Computed values

## CdCl2-type MnCl2
rev-vdW-DF2 results
remark: not the ground state
VRH shear modulus G: 12.02 GPa
VRH Young's modulus: 30.97 GPa
single-crystal elastic constant C11: 65.75 GPa
single-crystal elastic constant C12: 21.79 GPa
single-crystal elastic constant C13: 10.79 GPa
single-crystal elastic constant C33: 26.84 GPa

## Cd2PI [R3m, rhombohedral]
PBE+D3(BJ) results
cell volume per atom: 31 Å³ per atom

## TaW2MoS8 [Pmm2, orthorhombic], at the lattice parameters of TaW2MoSe8
optB88-vdW results
computed E_gap: 0.0 eV

## BaZrO2 [R3m, rhombohedral], uniaxial strain ε = -2% along [0001]
rev-vdW-DF2 results
mean Fermi velocity ⟨vF⟩: 1.992 10⁵ m/s
strain energy Es: 2.440 meV atom⁻¹
applied uniaxial stress (σ > 0 for tension): -1.740 GPa

## Co6HfSiGe5 [P6mm, hexagonal]
PET-OMat-S (machine-learned potential) results
remark: without LO-TO splitting
highest Γ-point phonon frequency: 401 cm-1

## α-GeTe
PW91 results
lowest zone-center optical phonon frequency (negative if imaginary): 88.17 cm-1

## ZrTi2TaSi4 [Pmmm, orthorhombic], under 16 GPa pressure
PBE results
cell volume per atom: 14 Å³ per atom

## KNaCr2Se4 [C2/m], spins ferromagnetic
optB86b-vdW+U results
remark: doubtful
effective mass of electrons: 0.38 mₑ

## Zn3WN4 [Pmc2_1, orthorhombic]
PBEsol results
mh* (harmonic average over directions): 1.389 mₑ
energy per atom referenced to the Pmn21 atomic arrangement: 151.9 meV atom⁻¹

## carobbiite (KF), uniaxial strain ε = +1.5% along [111]
LDA results
cell volume per atom: 17 Å³ per atom
experiment: unstrained KF (Fm-3m): volume 19.11 Å³/atom (diffraction)

## Al
r2SCAN results
cell volume per atom: 16 Å³ per atom
experiment: volume 16.60 Å³/atom (diffraction)

## Sc3YIn2Al3N9 [P31m]
SevenNet-0 (machine-learned potential) results
E_form: -1.1 eV per atom

## PbSnO3 [Amm2, orthorhombic], uniaxial strain ε = -3% along [001]
GW (G0W0@PBEsol) results
computed E_gap: 2.3 eV
experiment: unstrained PbSnO3 (Fd-3m): band gap 2.8 eV (powder, UV-vis diffuse reflectance)

## ordered KCl0.5Br0.5 [R-3m, rhombohedral]
PBE results
remark: without LO-TO splitting
highest Γ-point phonon frequency: 142 cm-1

## ordered Cd0.5Mg0.5 [Pm-3m, cubic]
PBE results
cell volume per atom: 22 Å³ per atom
experiment: Cd0.5Mg0.5 (Pmma): volume 21.31 Å³/atom (diffraction)

## CsAgF2 [P4/mmm, tetragonal]
LDA results
computed E_gap: 1.2 eV